Within HSE06 with spin-orbit coupling, on the junction's k-mesh, Ag₃Zn₂SbO₆ (space group #167) is found to have a theoretical junction material's electronic gap including spin–orbit effects of 1.78 eV.
Within Boltzmann equation in r²SCAN, AgMg₂GaS₄ (space group #31) (temperature: 300) is found to have a mean κ_lat at T = 300 K obtained by solving the phonon Boltzmann equation with r2SCAN force constants of 2.74 W/m·K, a lowest directional κL at 300 K (r2SCAN, phonon BTE) of 2.54 W/m·K, a ratio of largest to smallest principal lattice thermal conductivity at 300 K from the phonon Boltzmann equation at the r²SCAN level of 1.14, an average phonon linewidth-to-frequency ratio at 300 K from the Boltzmann transport equation with r2SCAN of 2.15 % and a ratio of coherence conductivity κc to total lattice thermal conductivity κL at 300 K (BTE with the r2SCAN functional) of 6.08 %.
Nb₂MoO₈ (space group #1) was studied in HSE06, on the structure from r²SCANh, of the electrons alone, at long wavelengths, where its n_HSE06 equals 2.112 and its Δn (HSE06) equals 0.163.
Measurements on Bi (R-3m) find a cohesive energy of 210 kJ/mol (atomization enthalpy at 0 K). Measurements on Bi (phase not stated) find a density of 9.8 g/cm³ (solid phase). Bi (space group Im-3m) was studied in r²SCAN+rVV10, where its calculated density equals 11.36 g/cm³, its energy relative to competing phases equals 187 meV/atom, its cohesion energy equals 2.36 eV per atom and its DOS at EF equals 0.62 per eV per atom.
A (011) slab of Hf₂ZrIrN (space group #63) was studied in r2SCAN, where its surface energy per unit area equals 2.2 J/m².
The (103) surface of CaY2O2 (space group I4/mmm) was studied in PBEsol, where its E_vac − EF equals 2.9 eV.
Within anisotropic Eliashberg theory in r²SCAN, KCuSn2 (space group Cmcm) is found to have a Tc within anisotropic Migdal-Eliashberg theory at the r2SCAN level of 0.1 K.
Measurements on MnCr2O4 (Fd-3m) find a volume of 10.72 Å³/atom (diffraction). MnCr2O4 (space group Fd-3m) was studied in r²SCAN+U+rVV10, where its average volume per atom equals 11 Å³/atom.
A (0001) slab of multilayer Ti₃C₂ MXene was studied in r2SCAN, where its surface energy per unit area equals 1.7 J/m².
Within r2SCAN, a (210) slab of ThAl₂ (space group #227) is found to have an E_vac − EF of 3.6 eV.
Within r2SCAN, Sr₅Ga₃ (space group #140) is found to have an average volume per atom of 35 Å³/atom.
2H-tungsten telluride (space group #194) (carriers: holes) was studied in HSE06 with spin-orbit coupling where it matters, at 300 K, where its hole density-of-states effective mass (HSE06) equals 0.87 mₑ.
zeolite ABW-type LiZnAsO₄·H₂O was studied in r²SCANh (remark: without LO-TO splitting), where its maximum zone-center phonon frequency (no LO-TO splitting) equals 3744 1/cm.
Within HSE06, Tl₂Cu₂ZrTe₄ (space group #21) is found to have a total magnetic moment per atom of 0.0 Bohr magnetons per atom.
Mg2Mn3O8 (space group R-3m) was studied in r²SCAN+U (remark: without scattering by spins), where its κL along a at 300 K (BTE, r2SCAN+U) equals 27.23 W/m·K, its lattice thermal conductivity along the b axis at 300 K (BTE, r2SCAN+U) equals 27.23 W/m·K, its c-axis lattice thermal conductivity at 300 K from the Boltzmann transport equation with r2SCAN+U equals 16.80 W/m·K, its r2SCAN+U Boltzmann-transport lattice thermal conductivity κl along the highest-κ direction at 300 K equals 27.23 W/m·K and its average κL at 300 K without isotope scattering (r2SCAN+U, phonon BTE) equals 23.89 W/m·K.
Within Meep, on r²SCAN with the gap of HSE06, BiRuO4 (space group P21/c) is found to have an extinction ratio of the wire grid at 248 nm of 23.2 dB and an optical transmission through the wire-grid polarizer (WGP) at 248 nm of 49 %.
Within isotropic Eliashberg theory in r²SCAN, RbRhP (space group #129) is found to have a r2SCAN-based isotropic Migdal–Eliashberg critical temperature corrected for spin-orbit interaction where applicable of 0.0 K.
Pd₃Ge₄ (space group #166) (wavelength: 633, thickness: 10) was studied in PBEsol, for the best-conducting or the mean polarisation, where its energy of the first plasmon for the polarisation of highest conductivity or averaged over polarisations equals 16.20 eV.
Within r2SCAN, dipotassium oxalate (K₂C₂O₄) (space group #55) is found to have a shear modulus G of 12 GPa and a tensile modulus of 32 GPa.
The (20-1) surface of Y3Au4Ga7 (space group C2/m) was studied in r2SCAN, where its surface energy per unit area equals 1.1 J/m².
Within r²SCAN+U, Ni₁₈MnO₂₀ (space group #139) (remark: without scattering by spins) is found to have an average κL at 300 K without isotope scattering (r2SCAN+U, phonon BTE) of 18.97 W/m·K.
Within r2SCAN, a (210) slab of HgZn₃O₄ (space group #31) is found to have a surface energy per unit area of 0.9 J/m².
Experiment gives FeO (R-3m) a volume of 10.07 Å³/atom (8 K, diffraction). ferrous oxide (FeO) (space group #71) was studied in r²SCAN+U, where its average volume per atom equals 10 Å³/atom.
SrZn₂O₃ (space group #36) was studied in PBEsol, where its shear modulus G equals 29 GPa and its tensile modulus equals 79 GPa.
tantalum oxide nitride (TaON) (space group #12) was studied in r2SCAN, where its formation energy equals -2.1 eV per atom.
Within r2SCAN, MnI₂·2H₂O (space group #12) is found to have a theoretical energy band gap of 2.6 eV.
Zn₂GaO₂N (space group #36) was studied in HSE06+D3, where its total magnetic moment per atom equals 0.0 Bohr magnetons per atom.
BeAl₂SiN₄ (space group #31) was studied in r2SCAN, where its formation energy equals -1.5 eV per atom.
When Ca5Au2 (C2/c) is measured, the volume is 31.50 Å³/atom (diffraction). Ca₅Au₂ (space group #15) was studied in r2SCAN, where its average volume per atom equals 32 Å³/atom.
Within r2SCAN, YAlC (space group #63) is found to have a 300 K resistivity of 8-nm-wide square nanowires from r2SCAN, corrected for spin-orbit interaction where applicable of 41.1 μΩ·cm, a r2SCAN Drude scattering time τ of electrons at 300 K, including any SOC correction of 28.8 fs, a r2SCAN Ziman electron-phonon resistivity at 77 K, SOC-corrected where applicable of 1.87 μΩ·cm, a plasma frequency ωp (r²SCAN, with any spin-orbit correction) of 2.77 eV, a relative temperature coefficient of the electron-phonon resistivity, d(ln ρ)/dT, at 300 K of 0.459 % per K and a resistivity along the most resistive direction divided by that along the least resistive (r²SCAN, any spin-orbit correction included) of 2.28.
Ba2O(SeO4) (space group C2/m) was studied in r²SCAN0, where its formation energy equals -2.1 eV per atom.
The (101) surface of Sn4SbTe3 (space group I4/mmm) was studied in r²SCAN+rVV10, where its E_vac − EF equals 4.5 eV.